Simulation summary

- ZrZn₄P₂As₂ (P4/mmm, no. 123), germanium-for-arsenic substitution (Ge_As) (8-fold site), 25% Ge: PBE density of states within about 0.4 eV of the Fermi level 0.218 states/eV per atom
- Sn (tin) (P6₃/mmc, no. 194): r2SCAN (remark: doubtful) density of states within about 0.2 eV of the Fermi level 0.023 states/eV per atom
- rock-salt LiCl (Fm-3m): HSEsol theoretical band gap 7.5 eV [measured: optical gap 8.6 eV (lowest absorption peak)]
- WC-type molybdenum mononitride (112̄0) surface, 4.3 Å film: PBE surface energy 2.0 J/m²
- Ni₁₂PtCoMn₂ (I4/mmm, no. 139): r2SCAN formation energy -0.1 eV per atom
- HfO₂ (hafnium oxide) (P4₂/nmc, no. 137), (100) facet, 19.5 Å film: HSE06@PBE (remark: doubtful: the k-points may have missed a band edge, or a crossing of bands) electron affinity 1.2 eV [measured: HfO2 (phase not stated): electron affinity 2.5 eV]
- NbTiZrN₃ (Imm2, no. 44): PBE lattice constant a 3.121 Å, lattice constant b 4.433 Å, lattice constant c 9.435 Å
- Ge2SSe, sheet: PBE electron affinity 3.3 eV
- Y2HfGeO7 (Cm): HSE06@PBE theoretical smallest direct gap 6.123 eV
- Ga₄AsSb₃ (R3m, no. 160), silicon-for-gallium substitution (Si_Ga) (site 3 of 4), 6.25% Si: LDA density of states within about 0.4 eV of the Fermi level 0.108 states/eV per atom
- NiAs-type nickel(II) sulfide (112̄0) surface, 8.5 Å film: PBEsol surface energy 0.7 J/m²
- TiSiC₂ (P3m1, no. 156): PBE0 theoretical widest gap near the Fermi level 2.194 eV, theoretical gap between filled and empty levels 2.194 eV
- HfCaO₂F₂ (R3m, no. 160), neutral fluorine vacancy defect (Vac_F) (7-fold site), 24-atom cell: PBEsol mean outward shift of the defect site's first shell of neighbours -0.218 Å, largest shift of a host atom 0.603 Å
- SnGeO₄ (010) surface (Cmmm, no. 65), 13.3 Å film: PBE theoretical smallest direct gap 0.844 eV
- CdCl2 (R-3m), sheet, 1 layer: PBEsol+D3(BJ) electron affinity 4.1 eV
- ScInN2 (I41/amd), (001) surface, 9.1 Å film: optB86b-vdW (remark: doubtful: it includes the strain energy of another functional's geometry) surface energy 1.2 J/m²
- SrPbTi2O6 (Amm2), neutral O interstitial, 30-atom cell, from the pure elements: PBEsol formation energy 1.4 eV
- Ga₃Pt₂ (0001) surface (P3̄m1, no. 164), 15.6 Å film: WC density of states within about 0.2 eV of the Fermi level 0.208 states/eV per atom
- Ta₂HfC₃ (P3̄m1, no. 164): MACE-MPA-0 (machine-learned potential) bulk modulus 353 GPa
- Zn₂AuPtGe₂ (R3m, no. 160): PBEsol density of states within about 0.4 eV of the Fermi level 0.366 states/eV per atom
- Zr₃HfO₈ (Amm2, no. 38), titanium-for-zirconium substitution (Ti_Zr) (site 2 of 2), 1 in 6: r2SCAN (remark: doubtful) substitution energy 1.4 eV
- PbBeAsP (R3m, no. 160): PBEsol lattice constant a 3.911 Å, lattice constant c 19.84 Å, density 6.106 g/cm³, mean distance to the nearest neighbour 2.363 Å, mean distance from As to its nearest neighbour 2.303 Å, mean distance from P to its nearest neighbour 2.278 Å
- MoW₂Si₆ (001) surface (C222, no. 21), 19.8 Å film: r²SCAN+D3(BJ) surface energy 2.6 J/m²
- SnZrS₃Se (P3m1, no. 156), neutral sulfur antisite on the tin site (S_Sn), 24-atom cell, from the pure elements: rev-vdW-DF2 formation energy 2.7 eV
- Pb2PF (R-3m), (11-20) surface, 4.2 Å film: PBE surface energy 0.2 J/m²
- cubic dititanium carbide (001) surface, 8.5 Å film: PBEsol density of states within about 0.2 eV of the Fermi level 0.609 states/eV per atom
- SnGeSTe (010) surface (Cm, no. 8), 6.3 Å film: HSE06@PBE ionization potential 4.9 eV
- MoTiN₂ (P3̄m1, no. 164): PBEsol lattice constant a 2.831 Å, lattice constant c 5.526 Å
- RuO2 (P42/mnm), (100) surface, 11.2 Å film: PBEsol density of states within about 0.2 eV of the Fermi level 0.589 states/eV per atom
- wurtzite ZnS (P63mc), (10-10) surface, 9.8 Å film: PBE electron affinity 3.6 eV [measured: ZnS (cubic, F-43m): electron affinity 3.9 eV (298 K)]
- Lu2Si4TaNbO16 (P-4m2): LDA (remark: doubtful: it includes the strain energy of another functional's geometry) energy of mixing from LuSi2NbO8 and LuSi2TaO8 in the I-4m2 structure 0.054 meV/atom
- In₅P₄As (I4̄m2, no. 119): PBE shear modulus (Hill average) 29.94 GPa, Young's modulus (Hill average) 76.43 GPa, elastic constant C11 103.4 GPa, elastic constant C12 23.73 GPa, elastic constant C13 43.84 GPa